Computed values

formula; space group; functional; volume per atom [Å³ per atom]; expt.
orthorhombic lanthanum gallate; -; PBE; 12.2; volume 11.74 Å³/atom (diffraction)
Sr2CuO2Br2; I4/mmm, no. 139; r2SCAN0; 20.1; volume 19.50 Å³/atom (diffraction)
A15 Nb3Al; Pm-3n; rVV10; 17.8; -
1T-nickel ditelluride; P-3m1, no. 164; PBEsol; 21.8; volume 22.94 Å³/atom (diffraction)